Computed values

- monoclinic Fe₃Hg₃MgO₈ in #12: r2SCAN meta-GGA largest spin moment on one atom 4.030 μB
- CuV2O6 in P-1, +0.75% biaxial strain in the (010) plane: DFT (PBEsol) largest spin moment on one atom 0.559 μB, energy relative to the unstrained cell 0.474 meV/atom; vs observed: CuV2O6 (P-1): ordered moment = 0.72 μB (for Cu, assuming one of two possible magnetic structures, extrapolated to 0 K, by neutron diffraction, on a powder)
- LaBiFe2O6 in R32, spins alternating (0001) planes: DFT (PBEsol) largest spin moment on one atom 3.662 μB
- monoclinic Cr₃FeMg₂O₈ in #12: r2SCAN meta-GGA largest spin moment on one atom 4.130 μB
- Bi4MnO8 in P63mc: PBE+U largest spin moment on one atom 4.490 μB
- trigonal BC₉V₁₀ in #156: DFT (PBE) largest spin moment on one atom 0.000 μB
- tetragonal Cs₂Mn₄O₉ in #122: r2SCAN meta-GGA largest spin moment on one atom 2.750 μB
- rhombohedral bismuth iron oxide in #161, AFM, alternating (0001) planes: DFT (PBEsol) largest spin moment on one atom 3.618 μB; vs observed: BiFeO3 (rhombohedrally distorted perovskite, R3c): ordered moment = 4.11 μB (single crystal, for Fe)
- MoO2 in Fm-3m: DFT-LDA largest spin moment on one atom 1.656 μB
- K3Mn2VO8 in P-3m1: PBE+U largest spin moment on one atom 2.680 μB
- CeRu2Si2 in I4/mmm, -1% uniaxial strain along [100]: DFT (PBEsol) largest spin moment on one atom 0.199 μB, energy relative to the unstrained cell 0.837 meV/atom, uniaxial stress, positive in tension -1.502 GPa
- rhombohedral Co₂OS in #166, AFM, alternating (0001) planes: DFT-LDA largest spin moment on one atom 1.768 μB